Simulation summary

Compound	Space group	Case	Functional	Remark	Computed band gap [eV]	experiment
monoclinic SnGeSSe₃	Pm	(001) in-plane biaxial strain of +2.4%, no out-of-plane cell relaxation	r2SCAN+D3(BJ)	doubtful: the gap is so narrow that the bands may be crossed or inverted	0.1	-
Cr2OSI2	Pmm2	at 3 GPa	B3LYP	-	1.9	-
HfSSe	P3m1	+1% biaxial strain in the (0001) plane, other dimensions held	GW (G₀W₀@PBE)	-	1.5	-
tetragonal Lu₂ZnO₄	I4/mmm	-	PBEsol	-	0.4	-
trigonal ordered CdS₀.₅Se₀.₅	P3m1	uniaxially strained by +1.5% along [0001]	LDA	-	0.5	-
rhombohedral ordered Ge₀.₉Si₀.₁	R3m	uniaxially strained by +2% along [11-20], zero transverse strain	r2SCAN	-	0.4	-
HfSiGe2	P3m1	-	LDA	-	0.0	-
tetragonal SnTiCa₂O₆	P4/mmm	-	HSE03	-	3.2	-
monoclinic Ni₂Co₃Si₁₀	C2/m	shear strain of +6.75% between the [100] and [010] directions	r2SCAN	-	0.0	-
trigonal MoWSeTe₂S	P3m1	+1.5% (0001) biaxial strain	GW (G₀W₀@PBE)	doubtful	0.7	-
trigonal PtNiAsI	P3m1	at 8 GPa	WC	-	0.0	-
monoclinic ZnAg₂C₄N₄S₄	C2/c	-	HSE06@PBE	-	4.3	-
trigonal Ca₂AsCl	P3m1	-	HSE06@PBE	-	2.4	-
CdMgSSe	P3m1	+1% uniaxial strain along [1-100]	PBE+D4	-	1.2	-
tetragonal Ni₂GdSi₂	I4/mmm	-	r2SCAN+rVV10	-	0.0	-
rhombohedral Sn₃S₂Se₄	R3	at 1 GPa	LDA	-	0.3	-
rhombohedral RuPbO₃	R3m	-	PBEsol	not the ground state	0.0	-
wurtzite zinc telluride	P6₃mc	-	HSE03	-	2.1	ZnTe (P63mc): band gap 2.3 eV (nanostructure, micro-photoluminescence of single nanowires at room temperature)
tetragonal ordered Ge₀.₂₅Si₀.₇₅	P-4m2	-	PBE0	-	1.6	-
MgSnO2	P-6m2	-	HSE06	-	0.0	-
orthorhombic silver iron oxide	Cmcm	uniaxially strained by +3% along [100], zero transverse strain	HSE03	-	2.2	unstrained AgFeO2 (3-layer polytype, R-3m): optical gap 1.82 eV (powder, diffuse reflectance)
trigonal ordered WS₁.₂₅Se₀.₇₅	P3m1	-1% (0001) biaxial strain	PBE	-	0.7	-
trigonal Ni₂Ir₃Cu	P3m1	-	r2SCAN	-	0.0	-
cubic PbCdCs₂Br₆	Fm-3m	+2% (001) biaxial strain	PBE	-	1.7	-
L12 Au₃Pt	Pm-3m	uniaxially strained by -1% along [111]	revPBE	-	0.0	-
monoclinic InTiN₂	C2/m	uniaxially strained by +1% along [010], zero transverse strain	PBE	-	0.0	-
CsFeSe2	Immm	spins alternating (100) planes	PBE	-	0.6	-
Ga₄TeSeS₂	-	freestanding sheet	r2SCAN+D3(BJ)	-	1.9	-
triclinic H₁₂CuSnN₂O₆	P-1	+1.5% (100) biaxial strain	HSE06	-	4.0	-
hexagonal lithium indate	P6₃/mmc	at 4 GPa	WC	-	1.9	LiInO2 (I41/amd): optical gap 4.0 eV (from a Tauc plot, at an unstated temperature, by diffuse reflectance, on a powder)
coesite (SiO2)	C2/c	+2.25% biaxial strain in the (001) plane, other dimensions held	PBEsol	-	5.3	unstrained SiO2 (amorphous, fused silica): band gap 8.9 eV
AlB5N6	P3m1	-	r2SCAN	-	3.9	-